Q: What does DFT (PBE) give for zinc blende gallium bismide (110) (space group F4̄3m, no. 216) (film thickness 9.0 Å)?
A: The ionization potential (IP) is 4.03 eV.

Task: estimate the HSE06@PBE result for CsCNS (100) (space group Pnma, no. 62) (film thickness 15.9 Å).
Answer: ionization potential (IP) 6.24 eV

Q: What does PBE+D3(BJ) give for a sheet of WMoSe4 (space group C2/m) (1 layer)?
A: The ionization potential (IP) is 5.17 eV.

Q: What does DFT (PBEsol) give for the (11-20) surface of MgCd3S2Te2 (space group R3m) (6.5 Å film)?
A: The ionization potential (IP) is 5.59 eV.

Task: estimate the PBE+D3(BJ) result for the (001) surface of SnGeO4 (space group P2/c) (7.6 Å film).
Answer: ionization potential (IP) 7.33 eV

Q: What does r²SCAN+rVV10 give for a (112̄0)-oriented surface of ilmenite sodium bismuthate(V) (film thickness 11.2 Å)?
A: The ionization potential (IP) is 7.27 eV.

Task: estimate the DFT (PBEsol) result for a (001)-oriented surface of karrooite (magnesium dititanate) (film thickness 15.0 Å).
Answer: ionization potential (IP) 6.13 eV

Task: estimate the PBE+D3(BJ) result for the (11-20) surface of InAl4P5 (space group R3m) (7.8 Å film).
Answer: ionization potential (IP) 5.83 eV

Measurements on TiO2 (P42/mnm) find an ionisation energy of 7.36 eV (single crystal, (001) face, photoelectron spectroscopy).
Task: estimate the WC result for rutile titania (100) (film thickness 7.0 Å).
Answer: ionization potential (IP) 7.78 eV

Q: What does DFT (PBEsol) give for Pb₃S₂Se (101̄0) (space group P3̄m1, no. 164) (film thickness 11.0 Å)?
A: The ionization potential (IP) is 4.86 eV.

Task: estimate the r²SCAN+D4 result for a two-dimensional crystal of InBi₄SbTe₉ (space group Cm, no. 8) (2-layer-thick film) (remark: doubtful).
Answer: ionization potential (IP) 5.24 eV

Task: estimate the DFT-LDA result for Rh2O3(II)-type aluminium oxide (100) (film thickness 3.5 Å).
Answer: ionization potential (IP) 6.38 eV

Q: What does rev-vdW-DF2 give for a two-dimensional crystal of GST-124 (GeSb₂Te₄) (space group R3m, no. 160) (1L nanosheet) (remark: doubtful)?
A: The ionization potential (IP) is 4.76 eV.

Task: estimate the HSE03 result for ordered Sc₀.₅Ga₀.₅N (112̄0) (space group P3m1, no. 156) (film thickness 5.0 Å).
Answer: ionization potential (IP) 4.87 eV

Q: What does r²SCAN+rVV10 give for a two-dimensional crystal of Zr₂HfSe₆ (space group P3̄1m, no. 162) (1L nanosheet)?
A: The ionization potential (IP) is 5.85 eV.

Q: What does HSE06 hybrid DFT give for Cs₂FI (100) (space group P4/mbm, no. 127) (film thickness 17.4 Å)?
A: The ionization potential (IP) is 3.93 eV.

Task: estimate the optB88-vdW result for SiGe₂N₄ (010) (space group P2₁/m, no. 11) (film thickness 4.5 Å).
Answer: ionization potential (IP) 6.16 eV

Q: What does r2SCAN meta-GGA give for a two-dimensional crystal of BiSbSe₂Te?
A: The ionization potential (IP) is 5.74 eV.

Task: estimate the PBEsol+D3 result for a two-dimensional crystal of skippenite (Bi₂Se₂Te) (space group R3̄m, no. 166) (1L nanosheet).
Answer: ionization potential (IP) 5.92 eV

Q: What does DFT-LDA give for ordered Hf₀.₅Zr₀.₅O₂ (010) (space group P2₁/m, no. 11) (film thickness 3.6 Å)?
A: The ionization potential (IP) is 6.58 eV.

Task: estimate the r2SCAN meta-GGA result for ordered SrHf₀.₅Zr₀.₅O₃ (100) (space group I4/m, no. 87) (film thickness 11.6 Å).
Answer: ionization potential (IP) 6.18 eV

In experiments on GaSb (F-43m), the ionisation energy is 4.76 eV.
Task: estimate the PBEsol+D3(BJ) result for the (10-10) surface of wurtzite GaSb (space group P63mc) (14.9 Å film).
Answer: ionization potential (IP) 4.34 eV

Q: What does PBE0@PBE give for a two-dimensional crystal of Ga₃Te₂Se (space group Cm, no. 8) (1L nanosheet) (remark: doubtful)?
A: The ionization potential (IP) is 5.73 eV.

Task: estimate the DFT (PBEsol) result for a (112̄0)-oriented surface of potassium lutetium sulfide (KLuS₂) (space group R3̄m, no. 166) (film thickness 4.0 Å).
Answer: ionization potential (IP) 5.29 eV

Q: What does DFT (PBEsol) give for the (11-20) surface of GaAlP2 (space group P3m1) (5.8 Å film)?
A: The ionization potential (IP) is 5.73 eV.

Task: estimate the DFT (PBE) result for the (010) surface of Ga4PAs2Sb (space group Cm) (6.2 Å film).
Answer: ionization potential (IP) 4.98 eV

Task: estimate the r²SCAN+rVV10 result for the (010) surface of SnGeN2 (space group Ima2) (11.5 Å film).
Answer: ionization potential (IP) 4.54 eV

Task: estimate the r2SCAN meta-GGA result for a film, in (112̄0) orientation, of GaInNAs (≈7-Å-thick layer, indices in the ordered crystal's lattice basis).
Answer: ionization potential (IP) 4.66 eV

Task: estimate the DFT (PBEsol) result for ordered Mg₀.₂Hg₀.₂Zn₀.₆S (112̄0) (space group R3m, no. 160) (film thickness 7.8 Å).
Answer: ionization potential (IP) 5.93 eV

Task: estimate the DFT (PBEsol) result for the (001) surface of HfVO4 (space group P21/c) (5.1 Å film).
Answer: ionization potential (IP) 4.52 eV

Task: estimate the WC result for Zn₂BeS₂Se (112̄0) (space group P3m1, no. 156) (film thickness 5.6 Å).
Answer: ionization potential (IP) 6.02 eV

Task: estimate the PBE+D3(BJ) result for a two-dimensional crystal of γ-indium(II) selenide (space group R3m, no. 160) (1L nanosheet).
Answer: ionization potential (IP) 5.99 eV